Simulation summary

With DFT-r2SCAN, we obtain for BaMg2O3 (C2/m) a bulk modulus B_0 of 64 GPa. Calculations on FeCo10B3 (Fm-3m) with r2SCAN with spin-orbit coupling in second variation yield a r2SCAN orbital moment on the atom with the largest magnetic moment of 0.047 μB. Calculations on Zr3Cu4Ge4 (Immm) with DFT-PBEsol yield a theoretical E_gap of 0.00 eV. Calculations on CaWO4 (I41/a) with DFT-r2SCAN yield a bulk modulus B_0 of 84 GPa. As measured, it has a bulk modulus of 77 GPa (scheelite, powder, high-pressure X-ray diffraction). Calculations on Na2SO4-III with DFT-r2SCAN yield a shear modulus of elasticity of 27 GPa and a Young's modulus of 69 GPa. In the lab, Na2SO4 (thenardite, Fddd) shows a shear modulus of 22.3 GPa (single crystal, 298 K, isotropic aggregate value). Calculations on Sn3Se4 (R-3m) with the RPA on formation and cohesion (on r2SCAN's orbitals) yield a RPA cohesive energy of 3.17 eV atom⁻¹. Calculations on LaCo9Si4 (I4/mcm) with DFT-r2SCAN yield a site magnetic moment (max.) of 1.66 μB, a saturation magnetic polarisation J_s of 0.68 T, an abs((N_↑ − N_↓)/(N_↑ + N_↓)) at E_F of 45 % and an energy by which FM order is favored over the best competing order of 21 meV per magnetic atom. Calculations on HCl (Cmc21) with r2SCAN+rVV10 yield a shear modulus of elasticity of 6 GPa and a Young's modulus of 13 GPa. Calculations on NiPt8 (I4/mmm) with PBEsol+DMFT at 600 K with a fixed double counting, paramagnetic yield a DMFT gap in the paramagnetic phase of 0.0 eV, a DMFT mass renormalization of 1.28, a Sommerfeld parameter γ per f.u. in dynamical mean-field theory (DMFT) of 52.5 mJ/(mol K²), a max. local √⟨m_z²⟩ (DMFT) of 1.07 μB and a maximum persistent local magnetic moment along one axis in the paramagnetic state (DMFT) of 0.53 μB. Calculations on the (0001) GdZnGa surface (P63/mmc) with DFT-r2SCAN yield a γ_surf of 1.20 J/m^2. Calculations on the (10-17) ilmenite-type NaNbO3 surface (R-3) with DFT-r2SCAN yield a γ_surf of 0.56 J/m^2. With DFT-r2SCAN, we obtain for Na2(BH4)F (R3m) a total magnetic moment per atom of 0.00 Bohr magnetons per atom.